First-principles data

compound & space group & system & functional & remark & result & lab value \\
\hline
Sr2CuO3 & No. 71 & - & PET-OMAD-S (machine-learned potential) & - & volume 14.2 Å³/atom & volume 14.54 Å³/atom (diffraction) \\
MgZrIrCo & No. 216 & under biaxial strain of +3% in the (110) plane, other dimensions fixed & DFT-r2SCAN & without LO-TO splitting & top optical phonon 298 cm-1 & - \\
Ba2CaB2O6 & No. 166 & - & DFT-PBEsol & - & lowest optical phonon at the zone centre (negative if imaginary) 56.38 cm⁻¹; mean electronic relative permittivity 3.521; long-wavelength refractive index (mean over directions) 1.876; birefringence (extraordinary less ordinary index) -0.145 & - \\
Rb2CaCl2I2 & No. 139 & - & DFT (LDA) & - & calculated smallest direct gap 3.766 eV & - \\
InS & No. 58 & biaxial ε_∥ = +1%, (100) plane & RS-DDH & - & calculated band gap 2.00 eV & unstrained InS (β, orthorhombic, Pnnm): band gap 2.07 eV (indirect) \\
BeCd2ZnTe4 & No. 160 & - & DFT-r2SCAN & - & hole mass (harmonic mean over directions) 0.270 m_e & - \\
MoSiSb & P4/nmm & - & PET-MAD-S 1.6 (machine-learned potential) & - & bulk modulus 137 GPa & - \\
SrGe5Te6 & C2/m & - & DFT-HSE06 & - & calculated band gap 1.11 eV & - \\
Al3B2P3N2 & No. 160 & - & optB86b-vdW & - & density of states within about 0.2 eV of the Fermi level 0.114 states/eV per atom & - \\
V3ZnCu & No. 107 & - & DFT-r2SCAN & - & volume 13.0 Å³/atom & - \\
KO & No. 187 & - & SG4 & - & volume 18.6 Å³/atom & KO (Cmce): volume 19.10 Å³/atom (diffraction) \\
WMoS4 & P-6m2 & - & r2SCAN+D3(BJ) & without LO-TO splitting & top optical phonon 474 cm-1 & - \\
CaMg3Se4 & No. 8 & uniaxially strained by -1.2% along [010] & DFT-PBEsol & without LO-TO splitting & top optical phonon 301 cm-1 & - \\
CaSrGe & No. 216 & - & DFT (LDA) & - & mean electron mass 0.51 m_e & - \\
NbO & Pm-3m & +1% biaxial strain in the (110) plane & DFT-HSE06 & without LO-TO splitting & top optical phonon 502 cm-1 & - \\
ZnMn2SnO6 & No. 146 & - & DFT-PBEsol & without LO-TO splitting & top optical phonon 575 cm-1 & - \\